## kotulskite (palladium monotelluride) (space group P63/mmc)
PBEsol results
average volume per atom: 21 A^3/atom
measured: volume 21.17 Å³/atom (diffraction)

## Sr2AuSb (space group Fm-3m)
PBEsol results
average volume per atom: 29 A^3/atom

## FeNb3 (space group P4/mmm)
MACE-MPA-0 (machine-learned potential) results
average volume per atom: 17 A^3/atom

## In2MnSe6Zr2 (space group C2/m)
r²SCAN results
average volume per atom: 27 A^3/atom

## CdMgS3Zn (space group P63mc)
r²SCAN results
average volume per atom: 22 A^3/atom

## stannite Ag2CdGeSe4
HSE06 results
average volume per atom: 27 A^3/atom

## Ti3TlC (space group Pm-3m)
r²SCAN results
average volume per atom: 15 A^3/atom

## Be2Cd5S4Te4Zn (space group Cm)
PBEsol results
average volume per atom: 25 A^3/atom

## Fe2Mo (space group P63/mmc)
PBEsol results
remark: doubtful
average volume per atom: 12 A^3/atom

## Co5MnNi4 (space group Pmmm)
HISS results
remark: doubtful
average volume per atom: 13 A^3/atom

## Cl5O2Y2 (space group Cmmm)
MACE-MPA-0 (machine-learned potential) results
average volume per atom: 27 A^3/atom

## wurtzite ZnTe (space group P63mc)
PBEsol results
average volume per atom: 28 A^3/atom
measured: volume 27.59 Å³/atom (diffraction)

## CoPd2 (space group Immm)
MEAM (force field) results
average volume per atom: 13 A^3/atom

## Cu3Ni2 (space group C2/m)
EAM (force field) results
average volume per atom: 11 A^3/atom

## AlBa2Sn (space group Cm)
PET-OMat-S (machine-learned potential) results
average volume per atom: 43 A^3/atom

## Sn4S4TeSe3 (space group Pm)
rev-vdW-DF2 results
average volume per atom: 26 A^3/atom

## ordered Sn0.5Si0.4Ge0.1 (space group Cm)
PBEsol results
average volume per atom: 27 A^3/atom

## BCo2Fe (space group Pna21)
PBEsol results
average volume per atom: 9 A^3/atom

## Ga4HfTiZr4 (space group P4/m)
PET-OMat-S (machine-learned potential) results
average volume per atom: 20 A^3/atom

## AlInPSb (space group P21/m)
PET-OMAD-S (machine-learned potential) results
average volume per atom: 22 A^3/atom

## Nb8Sn3AuC4 (space group Imm2)
HSE06 results
average volume per atom: 15 A^3/atom

## AsNb4P3Rh4 (space group Pm)
PET-MAD-S 1.6 (machine-learned potential) results
average volume per atom: 15 A^3/atom

## BaO6SnSrTi (space group F-43m)
r²SCAN results
average volume per atom: 13 A^3/atom

## Ir2Sn (space group Pnma)
PET-MAD-S 1.6 (machine-learned potential) results
average volume per atom: 16 A^3/atom